formula  space group  case  functional  remark  result  lab value
Co10NiIr  P3m1  -  PET-OMat-S (machine-learned potential)  -  G_VRH 99.43 GPa; VRH-averaged elastic modulus E 250.4 GPa; stiffness matrix element C11 326.1 GPa; stiffness matrix element C12 118.0 GPa; stiffness matrix element C13 84.08 GPa; stiffness matrix element C33 337.5 GPa  -
Cd3HgS4  P3m1, #156  -2% uniaxial deformation along [11-20]  MACE-MPA-0+D3(BJ) (machine-learned potential)  -  volume per atom 25.4 A^3/atom  -
D022 NbAl3  -  -  DFT (PBEsol)  -  a 3.823 Å; c-axis lattice parameter 8.569 Å; volumetric mass density 4.609 g/cm3; nearest-neighbor distance averaged over all atoms 2.703 Å; smallest first-neighbour distance of aluminum 2.703 Å; maximum first-shell bond length around aluminum 2.871 Å  a = 3.841, c = 8.641 Å; NbAl3 (DO22, I4/mmm): density 4.5 g/cm³ (approximate)
Al2PAs  R3m, #160  -  DFT (PBE)  -  average electron effective mass 0.33 m_0  -
Pd  Fm-3m, #225  at 2.5 GPa  DFT (r2SCAN)  -  electronic DOS in a window of about ±0.2 eV centered on the Fermi energy 1.999 states/eV per atom; mean carrier speed at the Fermi energy 3.014 10⁵ m/s  -
In2GaAlO6  P-6m2, #187  -1.5% (0001) biaxial strain  PBE0@PBE  -  computed bandgap energy 4.02 eV  -
K2PdCl4  P4/mmm  +1.5% biaxial strain in the (001) plane, other dimensions held  PET-OMAD-S+D3(BJ) (machine-learned potential)  without LO-TO splitting  highest optical phonon frequency at Γ 333 1/cm  unstrained K2PdCl4 (P4/mmm): highest zone-centre phonon 332 cm⁻¹ (powder, far-infrared spectrum)
Pt3Fe  P4/mmm  +1.2% biaxial strain in the (001) plane  DFT (PBE)  -  a 3.965 Å; c-axis lattice parameter 3.820 Å; volumetric mass density 17.73 g/cm3; nearest-neighbor distance averaged over all atoms 2.753 Å; smallest first-neighbour distance of platinum 2.753 Å; maximum first-shell bond length around platinum 2.804 Å  unstrained Pt3Fe (isoferroplatinum, Pm-3m): density 18.42 g/cm³ (calculated from X-ray cell)
Ti2HfO5  Cm, #8  -2.4% (001) biaxial strain  DFT (PBEsol)  -  volume per atom 11.2 A^3/atom  -
AuAlAsBr  R3m, #160  -  PBEsol+D3(BJ)  -  hole conductivity effective mass (directional harmonic mean) 0.281 m_0  -
Ir3Pd  Pm-3m, #221  lattice fixed to that of Ni3Pd  DFT (r2SCAN)  -  electronic DOS in a window of about ±0.2 eV centered on the Fermi energy 1.120 states/eV per atom; G_VRH 311.4 GPa; VRH-averaged elastic modulus E 827.9 GPa; stiffness matrix element C11 1090 GPa; stiffness matrix element C12 667.1 GPa; stiffness matrix element C44 403.5 GPa  -
alpha-quartz GeO2  -  -  DFT (r2SCAN)  -  volume per atom 13.6 A^3/atom  volume 13.53 Å³/atom (diffraction)